Computed values

formula & space group & system & functional & remark & result & lab value \\
\hline
ScPd₄Ga₂Al(101̄0) & R3̄m, rhombohedral & t_film = 5.1 Å & rev-vdW-DF2 & doubtful: it includes the strain energy of another functional's geometry & surface energy σ 1.35 J/m2 & - \\
MgIrRhAl & F4̄3m, cubic & neutral vacant Mg site, 32-site supercell & r2SCAN & - & mean radial displacement of the defect's first coordination shell (positive outward) -0.067 Å; greatest distance moved by any host atom 0.067 Å & - \\
Ti₁₂AgZn₃ & P4/mmm, tetragonal & neutral vacant Ti site (site 4 of 5), 32-site supercell & LDA & - & density of states within about 0.4 eV of the Fermi energy 1.400 states/eV per atom & - \\
LiYbPb(112̄0) & P6̄m2, hexagonal & t_film = 9.7 Å & r2SCAN+rVV10 & - & surface energy σ 0.99 J/m2 & - \\
PbGeTeO₆(112̄0) & P312, trigonal & t_film = 7.7 Å & HISS+SOC & - & CBM depth below vacuum 4.01 eV & - \\
In4Sn3O12 & P1 & Hg substituting for In (site 3 of 4), 1 in 8 & r2SCAN & - & computed widest band gap in the vicinity of the Fermi level 0.539 eV; computed HOMO-LUMO gap 0.539 eV & In4Sn3O12 (phase not stated): optical gap = 3.5 eV (film, 1e+21 carriers per cm³, 298 K, rough value, sputtered at room temperature, degenerate n-type, optical transmission) \\
Lu₂S₂Te & Immm, orthorhombic & Cl incorporated on the S sublattice, 1/10 substitution & r2SCAN & - & computed widest band gap in the vicinity of the Fermi level 1.980 eV; computed HOMO-LUMO gap 0.000 eV & - \\
V2W5 & - & (001) film, about 14 Å thick ({310} on the underlying cubic axes), with Mo for the outermost W & WC & - & work function φ 3.29 eV & - \\
PtSe2Br2 & - & neutral Br vacancy in a sheet, 20-atom cell & r2SCAN & - & total spin moment ms of the cell 1 μ_B; maximum site-projected spin moment 0.369 μ_B & - \\
SnZrO3 & R-3 & sheet, 2 layers & HSE06 & - & computed direct band gap 4.124 eV & - \\
CdAs₂ & I4₁22, tetragonal & Mn incorporated on the As sublattice, 1/16 substitution & MACE-MPA-0 (machine-learned potential) & - & energy of substitution 1.57 eV & - \\
BaZrAs₂O₈ & C2/m, monoclinic & Y incorporated on the Ba sublattice, 1/4 substitution & PBEsol & - & energy of substitution 1.40 eV & - \\
LaPd₅ & Cmmm, orthorhombic & - & MS1 & - & density of states within about 0.4 eV of the Fermi energy 0.717 states/eV per atom & - \\
Heusler UNi₂Sn & - & - & HSE06 & - & density of states within about 0.2 eV of the Fermi energy 0.326 states/eV per atom; mean magnitude of the group velocity on the Fermi surface 3.056 10⁵ m/s & - \\
BaVN₃(100) & Cmcm, orthorhombic & t_film = 6.4 Å & r2SCAN & - & density of states within about 0.2 eV of the Fermi energy 0.162 states/eV per atom; DOS spin polarization near EF 28.43 %; maximum site-projected spin moment 0.968 μ_B & - \\
SrAg₃Ga₂(110) & C2/m, monoclinic & t_film = 8.2 Å & HSE06 & - & density of states within about 0.2 eV of the Fermi energy 0.453 states/eV per atom & - \\
GaAlAs₂ & P1, triclinic & neutral vacant Al site (site 1 of 3), 24-site supercell & r2SCAN & - & mean radial displacement of the defect's first coordination shell (positive outward) -0.081 Å; greatest distance moved by any host atom 0.149 Å & - \\
Rh₆CuNiAl₄ & I4/mmm, tetragonal & - & PBEsol & - & net magnetic moment μ 0.12 μ_B/atom & - \\
ZrTaSe4 & P-3m1 & Bi substituting for Se (next to 3 Ta), 1 in 16 & optB88-vdW & - & density of states within about 0.4 eV of the Fermi energy 0.391 states/eV per atom & - \\
BeCN2 & I-4m2 & (100) surface, 11.8 Å film & HISS & - & ionisation energy 7.33 eV & - \\
WO₂ & Fddd, orthorhombic & - & PBEsol & - & lattice constant a 5.600 Å; length of lattice vector b 5.609 Å; unit-cell parameter c 8.158 Å; ρ 11.19 g/cm3; average nearest-neighbor distance 1.982 Å; mean bond length at the W site for 6-fold coordination 2.019 Å & WO2 (P21/c): density = 11.05 g/cm³ \\
Sb2AsS2 & C2/m & - & r2SCAN+D3(BJ) & - & computed direct band gap 0.596 eV & - \\
pyrite-type SnO₂ & - & - & mBJ & - & computed widest band gap in the vicinity of the Fermi level 2.612 eV; computed HOMO-LUMO gap 2.612 eV & SnO2 (P42/mnm): band gap = 3.7 eV (n-type) \\
Cu2SnS3 & Cc & - & LDA & doubtful: it includes the strain energy of another functional's geometry & formation energy -0.42 eV per atom & formation enthalpy = -264 kJ/mol (from its formation enthalpy from sulphides) \\